Within PBE+U, Rb$_{2}$Fe$_{2}$Si$_{2}$O$_{7}$ (#162) is found to have a lattice parameter a of 5.272 Å and a length of lattice vector c of 6.801 Å.
Measurements on FeSe2 (Pnnm) find a = 4.789, b = 5.777, c = 3.579 Å (148 K, diffraction, on the paper's own axes) and a density of 7.134 g/cm³ (ferroselite, 298 K, X-ray cell volume). Within r2SCAN, marcasite-type FeSe$_{2}$ (#58) is found to have a lattice parameter a of 4.782 Å, a b of 5.759 Å, a length of lattice vector c of 3.583 Å, a calculated density of 7.197 g/cm3 and an average nearest-neighbor distance ⟨d$_{NN}$⟩ of 2.361 Å.
In experiments on unstrained LuNi2B2C (I4/mmm), a = 3.463 Å (298 K). LuNi2B2C (I4/mmm) (+0.5% biaxial strain in the (110) plane) was studied in PBE, where its lattice parameter a equals 3.481 Å, its length of lattice vector c equals 10.59 Å, its calculated density equals 8.439 g/cm3, its average nearest-neighbor distance ⟨d$_{NN}$⟩ equals 1.852 Å, its minimum first-shell distance around C equals 1.495 Å and its longest C–X distance (X = first-shell neighbor) equals 1.495 Å.
Within PBEsol, Al$_{5}$P$_{2}$As$_{2}$Sb (#44) is found to have a lattice parameter a of 4.023 Å, a b of 4.024 Å, a length of lattice vector c of 28.38 Å, a calculated density of 3.385 g/cm3 and an average nearest-neighbor distance ⟨d$_{NN}$⟩ of 2.444 Å.